magnesium zinc oxide (Mg2ZnO3) (P-3m1), -0.8% isotropic strain within the (0001) plane | HSE06@PBE | calculated smallest direct gap: 5.154 eV
potassium lithium tantalum oxide (KLiTa2O6) (Amm2) | DFT (PBE) | calculated smallest direct gap: 2.818 eV
InGaPAs (R3m), -0.75% [11-20] uniaxial strain | HSE06@PBE | calculated smallest direct gap: 0.762 eV
10H-ZnS (P63mc), +1.6% biaxial strain in the (0001) plane | TASK | calculated smallest direct gap: 3.658 eV [experiment: unstrained ZnS (zinc blende, F-43m): band gap 3.68 eV (direct, bulk)]
In3SbP2 (I-4m2) | PBE0 | calculated smallest direct gap: 0.903 eV
c-boron nitride | hybrid DFT (HSE06) | calculated smallest direct gap: 10.52 eV [experiment: BN (hexagonal (layered), P63/mmc): smallest direct gap 6.42 eV (film, 300 K, photocurrent excitation spectroscopy)]
indium gallium aluminum antimonide (In2GaAlSb4) (Pm), -0.8% isotropic strain within the (100) plane | HSE06@PBE | calculated smallest direct gap: 0.779 eV
GaAl4P4As (R3m), external pressure of 4 GPa | DFT (LDA) | calculated smallest direct gap: 1.878 eV
yttrium scandium tantalum oxide (Y2ScTaO7) (Cmmm) | HSEsol | calculated smallest direct gap: 4.764 eV
wurtzite AlAs (P63mc) | GW (G0W0 from PBE) | calculated smallest direct gap: 2.561 eV [experiment: AlAs (F-43m): smallest direct gap 3.13 eV (Γ point)]
rutile titanium dioxide (P4_2/mnm), +1% isotropic strain within the (001) plane | GW (G0W0 from PBE) | calculated smallest direct gap: 3.288 eV [experiment: unstrained TiO2 (rutile, P42/mnm): smallest direct gap 3.2 eV]
ilmenite-type magnesium metagermanate, -0.75% [11-20] uniaxial strain | HSE06@PBE | calculated smallest direct gap: 6.197 eV [experiment: unstrained MgGeO3 (Pbca): optical gap 5.68 eV (polycrystal, 295 K, diffuse reflectance)]
Al2S3 (R-3), on the lattice of Cr2S3 | DFT (PBEsol) | calculated smallest direct gap: 2.310 eV [experiment: unstrained Al2S3 (P61): band gap 4.1 eV]
yttrium cadmium indium oxide (YCdInO4) (R3m), external pressure of 7.5 GPa | WC | calculated smallest direct gap: 1.113 eV
InSbOF5 (C2/m) | DFT (PBE) | calculated smallest direct gap: 1.061 eV
MgSc2SiO6 (P-6m2) | hybrid DFT (HSE06) | calculated smallest direct gap: 3.368 eV